Calculated properties

compound  space group  case  functional  remark  result  expt.
ReSTe  F-43m  +3% uniaxial strain along [110]  PET-OMAD-S (machine-learned potential)  -  volume per atom 21 Å³ per atom  unstrained ReSTe (F-43m): volume = 21.19 Å³/atom (diffraction)
ScBiS3  R3c  -  r2SCAN+rVV10  -  calculated min. direct gap 1.932 eV  -
Sr3Zn  P4/mmm  +3% biaxial strain in the (001) plane  LDA  -  density of states within about 0.2 eV of the Fermi energy 0.732 states/eV per atom; average electron speed at the Fermi level 4.013 10⁵ m/s; E(ε) − E(0) 7.564 meV/atom; mean in-plane stress (negative in compression) 1.141 GPa  -
V5RuGe2  P-4m2  -  PBEsol  without LO-TO splitting  maximum zone-center phonon frequency (no LO-TO splitting) 319 1/cm  -
ordered MoTaS1.5Te2.5  P3m1  on the lattice of Mo2V2S3Te5  HSE06  -  density of states within about 0.4 eV of the Fermi energy 0.220 states/eV per atom; spin polarization near EF -24.74 %; largest on-site spin moment 0.455 Bohr magnetons  -
LaSc3As4Se4  Pm  +2.25% biaxial strain in the (010) plane  PET-MAD-S 1.6 (machine-learned potential)  -  volume per atom 22 Å³ per atom  -
Sr8Sn3GeP8  P1  -  PET-OMat-S (machine-learned potential)  without LO-TO splitting  maximum zone-center phonon frequency (no LO-TO splitting) 304 1/cm  -
Rh3Ni3Ru2Al8  P4/mmm  -  SevenNet-0 (machine-learned potential)  -  volume per atom 13 Å³ per atom  -
ordered SrNiSn0.5Si1.5  Cm  -  HSE06  -  calculated energy band gap 0.0 eV  -
L12 TiCo3  -  -  PBEsol+SOC  -  density of states within about 0.2 eV of the Fermi energy 1.344 states/eV per atom; largest on-site spin moment 0.958 Bohr magnetons; maximum on-site orbital magnetic moment (absolute value) 0.051 Bohr magnetons  -
ordered Hf0.25Zr0.25Ti0.5NiSi  Cm  +2.4% uniaxial strain along [100], other dimensions held  r²SCAN  -  mean nearest-neighbour (NN) spacing 2.425 Å; shortest Zr–neighbor distance in the first coordination shell 2.656 Å; maximum distance from Zr to its first-shell neighbors 3.195 Å  -
NiMo8  I4/mmm  -  PBEsol  -  volume per atom 15 Å³ per atom  -
Sr4Pd8Bi3Sb  Fmm2  +3% biaxial strain in the (010) plane  r²SCAN  -  maximum distance from Sb to its first-shell neighbors 2.755 Å; strain along the (010) plane normal -2.829 %  -
1T-PdSe2  P-3m1  +2% uniaxial strain along [1-100]  PET-OMat-S (machine-learned potential)  -  E(ε) − E(0) 2.170 meV/atom; uniaxial stress (tension positive) 1.818 GPa  -
ordered Ga0.2Al0.8P  I-4m2  -  PBEsol  -  elastic stiffness constant C13 65.20 GPa; elastic stiffness constant C33 129.0 GPa; elastic stiffness constant C44 60.92 GPa; Poisson's ratio (Hill) 0.270; HV (empirical estimate) 7.109 GPa; isotropic aggregate VP 7.427 km/s  -
C9H5F3MoO3  P1  at 8 GPa  r2SCAN+D3(BJ)-ATM  -  volume per atom 9 Å³ per atom  C9H5F3MoO3 (P1) at ambient pressure: volume = 12.06 Å³/atom (123 K, diffraction)
Ni4GeS4Se  R3m  -  PET-OMat-S (machine-learned potential)  -  formation energy -0.2 eV per atom  -
ordered Cd0.25Hg0.75S  Pc  -  rMS-RPBEl  doubtful: it includes the strain energy of another functional's geometry  formation energy -0.2 eV per atom  -
ordered InP0.5Sb0.5  Pmc21  -  r2SCAN+rVV10  doubtful: it includes the strain energy of another functional's geometry  formation energy -0.2 eV per atom  -
Sr2TiBiO6  R-3  -  N12-SX  -  density of states within about 0.2 eV of the Fermi energy 0.184 states/eV per atom  -
Ca2CdO3  P-3m1  -  LDA  -  hole conductivity effective mass (directional harmonic mean) 0.793 m_e  -
TiPd3  Pmmn  -  PET-OMat-S (machine-learned potential)  -  volume per atom 15 Å³ per atom  TiPd3 (Pm-3m): volume = 13.94 Å³/atom (diffraction)
Rb3SbF6  R3  -  PBEsol  doubtful  hole conductivity effective mass (directional harmonic mean) 5.997 m_e  -
TaVAu4Ni2  C222  on the lattice of TaVPt4Ni2  HSEsol  -  calculated energy band gap 0.0 eV  -
HfS  P63/mmc  -  MS-PBEl  -  volume per atom 17 Å³ per atom  -
ordered SrTe0.5Se0.5  P4/mmm  -  GW (G₀W₀@HSE06)  -  calculated min. direct gap 2.098 eV  -
Mn2IrCo2PdGa2  P-4m2  +2.4% biaxial strain in the (001) plane  r²SCAN  -  unit-cell edge length a 4.311 Å; lattice parameter c 5.753 Å; density ρ 10.34 g cm⁻³; mean nearest-neighbour (NN) spacing 2.587 Å; shortest Pd–neighbor distance in the first coordination shell 2.597 Å; maximum distance from Pd to its first-shell neighbors 2.601 Å  -
HfZrNiCo  F-43m  on the lattice of HfZrRuCo  PBEsol  -  calculated energy band gap 0.0 eV  -
Hg4Se3S  P-1  -  HSE12  doubtful: it includes the strain energy of another functional's geometry  configurational energy (Pm ordering taken as zero) -0.128 meV/atom  -
Au5PbGe  P4/mmm  -  HSEsol  -  calculated energy band gap 0.0 eV  -
FePd3  Pmmn  spins up-up-down-down  LDA (VWN)  -  magnetic moment 0.0 μ_B/atom  FePd3 (Cu3Au type, Pm-3m): saturation moment per atom = 1.09 μB (0 K, ordered state)
TiNbCu4Al2  P4/mmm  -  MS0  doubtful  magnetic moment 0.1 μ_B/atom  -